monoclinic ordered W0.75Mo0.25Te2 (Pm), 4 GPa / PBE+D3(BJ) / lattice constant a: 6.224 Å / b-axis length: 3.446 Å / cell parameter along the c axis: 12.90 Å / density: 10.01 g cm⁻³ / average nearest-neighbor distance ⟨d_NN⟩: 2.720 Å / shortest W–neighbor distance in the first coordination shell: 2.695 Å
tetragonal HfWO5 (I4mm) / CHGNet 0.3.0 (machine-learned potential) (remark: without LO-TO splitting) / highest phonon wavenumber at q = 0 (without LO–TO splitting): 1001 cm-1
AuCu3-type LuGa3, uniaxial [111] strain of +3% / PET-OMat-S (machine-learned potential) (remark: without LO-TO splitting) / highest phonon wavenumber at q = 0 (without LO–TO splitting): 171 cm-1
rhombohedral VWCN (R3m), uniaxial [0001] strain of -1% / DFT (PBEsol) / mean atomic volume: 9.6 A^3/atom
L12 TiPd3 (Pm-3m) / DFT (PBE) (remark: doubtful) / D(E) averaged from about 0.2 eV below to about 0.2 eV above E_F: 0.369 states/eV per atom / mean Fermi speed: 2.374 10⁵ m/s
rock-salt ScN (Fm-3m) / DFT (PBE) / mean atomic volume: 11.5 A^3/atom [measured: volume 11.46 Å³/atom (diffraction)]
tetragonal Cd3SSeTe (I4mm) / PET-OMat-S (machine-learned potential) / heat of formation: -0.39 eV per atom
antifluorite rubidium selenide / WC / mean atomic volume: 40.8 A^3/atom [measured: volume 42.97 Å³/atom (diffraction)]
MgZnO2 (P-4m2), +0.75% biaxial strain in the (001) plane / PET-OMat-S (machine-learned potential) / E_strain: 0.485 meV/atom / ⟨σ_∥⟩ (tension positive): 0.839 GPa
zircon-type gadolinium vanadate / LAK / hole effective mass m_h* harmonically averaged over directions: 5.565 m₀ / maximum site-projected spin moment: 6.702 μB
tetragonal ordered Ga0.5Al0.5P (P-4m2) / rSCAN / mean atomic volume: 20.5 A^3/atom
orthorhombic Ta3Mo5 (Pmmm), (010) biaxial strain, ε = -3% / EAM (force field) / E_strain: 39.67 meV/atom / ⟨σ_∥⟩ (tension positive): -13.67 GPa
trigonal FeCo5 (P-3m1) / DFT (PBE) / density: 8.801 g cm⁻³ / average nearest-neighbor distance ⟨d_NN⟩: 2.483 Å / lattice constant a: 2.498 Å / cell parameter along the c axis: 12.24 Å / Co-site bond length averaged over the 12 nearest neighbours: 2.495 Å
monoclinic bismuth bromide (BiBr3) (C2/m) / PET-OMat-S+D3(BJ) (machine-learned potential) / mean atomic volume: 35.4 A^3/atom [measured: volume 36.37 Å³/atom (diffraction)]
tetragonal CsLaMoO5 (P4/nmm), 9 GPa / DFT (PBE) / average electron effective mass: 4.45 m₀
orthorhombic ordered Cd0.5Hg0.5Te (Pmc2_1), [100] axis strained by +3.6%, remaining dimensions unchanged / Stillinger-Weber (force field) / E_strain: 8.728 meV/atom / uniaxial stress (tension positive): 2.255 GPa